DFT results

With r2SCAN meta-GGA, we obtain for Ba1 Ir1 Te1 (P-6m2) an E_form of -0.79 eV atom⁻¹. Calculations on Ag3 Au1 La2 Si4 (C222) (under 1.5 GPa pressure) with vdW-DF-cx yield a DOS near EF (about ±0.2 eV) of 0.254 states/eV per atom. Calculations on Nb3 Sc1 Zr2 (P-62m) with r2SCAN meta-GGA yield a frequency of the lowest Γ-point optical mode (negative values denote imaginary frequencies) of -47.02 cm⁻¹. Calculations on Au2 Sn2 Sr1 (I4/mmm) with optPBE-vdW yield a V/N of 26.5 Å3/atom. Calculations on Ag1 Ca1 Ga1 La1 (F-43m) with PET-OMat-S (machine-learned potential) yield an E_form of -0.44 eV atom⁻¹. Calculations on Ag1 As1 Ca1 (I4/mmm) (lattice parameters set to CaLiAs values) with PET-OMAD-S (machine-learned potential) yield a frequency of the lowest Γ-point optical mode (negative values denote imaginary frequencies) of 77.06 cm⁻¹. With HSE06 hybrid DFT, we obtain for S1 Se1 Sn3 Te1 (Cm) (lattice parameters set to Ge3SSeTe values) a calculated electronic band gap of 0.00 eV. Calculations on Al2 In1 P2 Sb1 (I-4m2) with r2SCAN meta-GGA yield an E_form of -0.41 eV atom⁻¹. Calculations on C3 Ge1 Hf3 Sn1 (Pmm2) with DFT-LDA (remark: doubtful: it includes the strain energy of another functional's geometry) yield an E_form of 0.02 eV atom⁻¹. Calculations on layered hexagonal MgMoN2 ((11-20) in-plane biaxial strain of +2.4%, no out-of-plane cell relaxation) with r2SCAN meta-GGA yield an average distance from each atom to its closest neighbor of 2.148 Å, a smallest first-neighbour distance of nitrogen of 2.135 Å and a maximum distance from N to its first-shell neighbors of 2.213 Å. Calculations on c-Na3SbS4 with MACE-MPA-0 (machine-learned potential) yield an E_form of -0.78 eV atom⁻¹. Calculations on ordered TiSb0.5P0.5 (P6_3/mmc) (lattice parameters set to Zr2SbP values) with GGA-PBEsol (remark: doubtful) yield a resistivity ρ at 300 K of 55.5 μΩ cm. Calculations on Cs3F2Br (P-3m1) (-1.5% biaxial strain in the (10-10) plane) with DFT-LDA yield a calculated minimum direct band gap of 3.854 eV. With optB86b-vdW, we obtain for W2TiSi2C5 (R3m) (+3% uniaxial strain along [0001], other dimensions held) a DOS near EF (about ±0.2 eV) of 0.368 states/eV per atom. With DFT-LDA, we obtain for ordered AlAs0.25Sb0.75 (Amm2) (under 2 GPa pressure) a calculated minimum direct band gap of 0.447 eV. Calculations on Bi1 Ge2 In1 Te5 (Cm) with GGA-PBEsol yield an E_form of -0.11 eV atom⁻¹. With r2SCAN meta-GGA, we obtain for Ag2 Be1 Ge1 S4 (I-4) (shear strain of +1.12% between the [110] and [001] directions) an energy difference ΔE with respect to the unstrained lattice of 0.186 meV atom⁻¹ and a shearing stress of 0.273 GPa. In experiments on unstrained O2 Si1 (Cc), the volume is 14.74 Å³/atom (diffraction). With non-SCC DFTB (tight binding), we obtain for O2 Si1 (Cc) (under biaxial strain of -0.8% in the (010) plane) a V/N of 14.1 Å3/atom. Calculations on MoCu3Zn2 (P4/mmm) with GGA-PBEsol yield a basal-plane resistivity scaling figure of merit (ρ0λ) of 6.659 10⁻¹⁶ Ω m², a ρλ along the c-axis of 12.95 10⁻¹⁶ Ω m², a ν (Hill average) of 0.351, a polycrystalline longitudinal elastic wave velocity vl of 5.077 km s⁻¹, an isotropic aggregate VS of 2.433 km s⁻¹ and an elastic-constant Debye temperature TD of 350.0 K. Calculations on Al2 N1 P1 (R3m) with DFT-LDA (remark: without LO-TO splitting) yield a highest-frequency Γ mode without LO–TO splitting of 655 cm⁻¹. With PET-OMat-S (machine-learned potential), we obtain for Cu1 Ni1 Rh1 Sc1 (F-43m) a modulus of rigidity (Hill average) of 35.50 GPa, a modulus of elasticity (Hill average) of 98.12 GPa, an elastic stiffness constant C11 of 154.3 GPa, an elastic stiffness constant C12 of 130.9 GPa, an elastic stiffness constant C44 of 71.28 GPa and a ν (Hill average) of 0.382. Calculations on N2 O1 Zr2 (I4/mmm) ((001) in-plane biaxial strain of +1.6%, no out-of-plane cell relaxation) with TASK yield a calculated electronic band gap of 2.38 eV. With HISS, we obtain for ordered Cd0.4Hg0.6Te (R3m) (under biaxial strain of -3% in the (0001) plane) a calculated minimum direct band gap of 0.761 eV, an energy difference ΔE with respect to the unstrained lattice of 16.78 meV atom⁻¹ and an average in-plane stress (tensile positive) of -2.636 GPa. Calculations on Hf5ZrO3 (P31m) with optB88-vdW (remark: doubtful: it includes the strain energy of another functional's geometry) yield an E_form of -1.93 eV atom⁻¹.